First-principles data

We ran DFT (PBEsol) on Fe$_3$Ni$_5$ (Pm, monoclinic) and found that its volumetric mass density is 8.946 g/cm3, its average distance from each atom to its closest neighbor is 2.446 Å, its unit-cell parameter a is 4.274 Å, its lattice parameter b is 2.469 Å, its cell parameter along the c axis is 8.240 Å and its conventional unit cell angle β is 100.3 degrees. When TiO2 (P6222) (-4.5% biaxial strain in the (11-20) plane, other dimensions held) is calculated with DFT (PBEsol), the energy relative to the unstrained structure is 44.87 meV per atom and the average of the two in-plane principal stresses (tension taken as positive) is -8.100 GPa. When Mo$_4$SSe$_7$ (Pm, monoclinic) is calculated with r2SCAN+rVV10, the computed E$_g$ is 0.80 eV. When ZrBr$_4$ (P2/c, monoclinic) (-3% biaxial strain in the (001) plane) is calculated with HSE06@PBE, the computed E$_g$ is 4.12 eV. When GdPtGe$_3$ (Cmmm, orthorhombic) is calculated with PBE+U, the largest local spin magnetic moment μ$_{spin}$ is 6.920 μB. When Hg$_2$Cd$_2$SeTe$_3$ (Pmmm, orthorhombic) is calculated with DFT (PBEsol), the volume is 26.1 Å^3/atom. When Sn$_4$S$_2$TeSe (Pm, monoclinic) is calculated with optB88-vdW (remark: doubtful: it includes the strain energy of another functional's geometry), the E$_{form}$ is -0.53 eV per atom. When Ba$_2$CaMoO$_6$ (Fm$\bar{3}$m, cubic) (-1.5% biaxial strain in the (001) plane) is calculated with SCAN, the energy relative to the unstrained structure is 6.460 meV per atom and the average of the two in-plane principal stresses (tension taken as positive) is -4.461 GPa. We ran PET-OMAD-S (machine-learned potential) on La$_3$ScO$_6$ (R$\bar{3}$, rhombohedral) (-1.5% biaxial strain in the (11-20) plane) and found that its energy relative to the unstrained structure is 3.143 meV per atom and its average of the two in-plane principal stresses (tension taken as positive) is -2.142 GPa. We ran HSE06@PBE on Ga$_2$AlN$_3$ (Cmc2$_1$, orthorhombic) (-0.8% biaxial strain in the (001) plane) and found that its computed smallest valence-to-conduction band gap at the same k-point is 4.029 eV. Experiment gives Ga2AlN3 (alloy, P63mc) a band gap of 4.09 eV (film, photoluminescence peak). When Fe2CoPdNi4 (Pmmm) is calculated with DFT (PBEsol), the volumetric mass density is 9.493 g/cm3, the average distance from each atom to its closest neighbor is 2.461 Å, the unit-cell parameter a is 3.537 Å, the lattice parameter b is 3.590 Å, the cell parameter along the c axis is 7.050 Å and the ⟨d⟩ from the Pd site to its 12 NNs is 2.549 Å. We ran PBE+U on EuPd$_4$B$_4$ (P4$_2$/n, tetragonal) and found that its E$_{form}$ is -0.22 eV per atom.